First-principles data

NaCuBrI (space group P3m1) | GW (G0W0@HSE06) | theoretical minimum direct band gap: 3.352 eV
In2CO (space group R-3m), +1.6% biaxial strain in the (0001) plane | r2SCAN | electronic density of states near the Fermi level (within about 0.2 eV): 0.094 states/eV per atom | total energy per atom referenced to zero strain: 5.959 meV per atom | average in-plane normal stress (+ tensile, − compressive): 4.128 GPa
LuPo (space group Fm-3m, cubic) | PBEsol | atomic volume: 29 Å³/atom [measured: volume 29.20 Å³/atom (diffraction)]
Ca4ZnO5 (space group I4, tetragonal), +1% (001) biaxial strain | r2SCAN | atomic volume: 13 Å³/atom
K2Se5 (space group C2/m, monoclinic), under 1 GPa pressure | HSE06 | conduction-band effective mass: 0.44 m₀
C26H26S2 (space group P-1), at 2 GPa | mTASK (remark: doubtful) | hole eff. mass (directional harmonic avg.): 1.499 m₀
VNiSi (space group P-62m) | HSE06 (remark: not the ground state; without LO-TO splitting) | top zone-centre optical mode: 418 cm⁻¹
SiPd2 (space group I4/mmm, tetragonal) | SCAN | electronic density of states near the Fermi level (within about 0.2 eV): 0.333 states/eV per atom
NpOs2 (space group Fd-3m, cubic) | PBEsol | electronic density of states near the Fermi level (within about 0.2 eV): 1.500 states/eV per atom | GH: 47.39 GPa | polycrystalline Young's modulus (Hill): 133.7 GPa | largest atomic spin magnetic moment: 2.913 Bohr magnetons | Voigt-Reuss-Hill Poisson ratio ν_VRH: 0.411 | polycrystalline longitudinal sound velocity: 3.968 km s⁻¹ [measured: ordered moment 0.4 μB (polycrystal, for Np, Mössbauer hyperfine field)]
LiAcFeH6 (space group P3m1, trigonal), uniaxial strain ε = -1.5% along [0001] | HSE06 | cell length a: 4.802 Å | c lattice constant: 4.404 Å | density ρ: 5.585 g/cm3 | average distance from each atom to its closest neighbor: 1.747 Å | minimum first-shell distance around Li: 1.974 Å | distance from Li to its farthest first-shell neighbor: 1.974 Å
FePt3Ni2 (space group P1, triclinic), P1 ordering | HSE06 (remark: doubtful: it includes the strain energy of another functional's geometry) | enthalpy of formation: -0.4 eV atom⁻¹
C24H56BiI9N4 (space group P-1, triclinic), uniaxial strain ε = +1.5% along [010] | PBEsol | atomic volume: 13 Å³/atom [measured: unstrained C24H56BiI9N4 (P-1): volume 12.49 Å³/atom (290 K, diffraction)]